Calculated properties

stannite CdCu2GeTe4, Mo dopant on a Cd site (Mo_Cd), 1 in every 5 substituted | r²SCAN50 (remark: doubtful) | calculated maximum bandgap in the neighbourhood of the Fermi energy: 1.996 eV | calculated energy separation between the highest filled and lowest empty states: 1.996 eV | total magnetic moment per cell: 2 μB
α-Cu3O8V2 [P-1, no. 2], Bi dopant on a Cu site (Bi_Cu) (4-fold site), 1 in every 6 substituted | GAM (remark: doubtful: the moment doesn't fit the electron count, so bands are partly filled on this k-mesh) | calculated maximum bandgap in the neighbourhood of the Fermi energy: 1.223 eV | calculated energy separation between the highest filled and lowest empty states: 0.000 eV [experimental value: undoped Cu3O8V2 (P-1): band gap = 2.18 eV (powder, diffuse reflectance)]
BaO3Ti [C2221, no. 20], Ca dopant on a Ba site (Ca_Ba) (site 1 of 2), 1 in every 6 substituted | HSE06 | calculated maximum bandgap in the neighbourhood of the Fermi energy: 3.797 eV | calculated energy separation between the highest filled and lowest empty states: 3.797 eV [experimental value: BaO3Ti (P4mm): band gap = 3.3 eV (n-type)]
ordered Al2Ge0.5Si0.5O5 [Amm2, no. 38], neutral missing O atom (v_O) (site 1 of 6), periodic cell with 48 atoms | HSE06 | calculated maximum bandgap in the neighbourhood of the Fermi energy: 4.038 eV | calculated energy separation between the highest filled and lowest empty states: 4.038 eV